Computed values

r²SCAN run on PbSiCSn [Pmm2, orthorhombic] finished: volume = 21.6 Å³/atom
r²SCAN run on Nb5Se4 [I4/m], +2.25% shear strain between [001] and [100] finished: theoretical band gap = 0.00 eV; vs experiment: unstrained Nb5Se4 (I4/m): band gap = 0 eV (a metal, no gap)
r²SCAN run on SrCd2Sn2 [P21/m] finished: volume = 28.3 Å³/atom
GW (G0W0 from HSE06) run on Mg4MnSTe4 [I-4] finished: theoretical band gap = 3.57 eV
GGA-PBEsol run on MnNi₆Al [P4/mmm, tetragonal] finished: formation energy = -0.27 eV/atom
r²SCAN run on Mo₂Cr₂C₃ [C2/m, monoclinic], uniaxial strain ∥ [010]: +0.75% finished: density of states within about 0.2 eV of the Fermi level = 0.663 states/eV per atom, energy relative to the unstrained cell = 0.667 meV/atom, uniaxial stress, positive in tension = 2.426 GPa
mTASK run on BeSnSi₂As₄ [I4̄, tetragonal] finished: density of states within about 0.2 eV of the Fermi level = 0.445 states/eV per atom
HSE06+D3 run on C₄H₉NO₂Te [P1̄, triclinic] finished: theoretical band gap = 3.62 eV